| formula | symmetry | case | method | largest spin moment on one atom [μB] | energy relative to the unstrained cell [meV/atom] | uniaxial stress, positive in tension [GPa] | experimental value |
|---|---|---|---|---|---|---|---|
| rhombohedral silver chromium disulfide (AgCrS2) | R3m, No. 160 | -2% uniaxial strain along [0001] | PBE | 2.722 | 2.828 | -2.369 | AgCrS2 (R3m): ordered moment = 2.66 μB (for Cr, at 1.5 K, by neutron diffraction, on a powder) |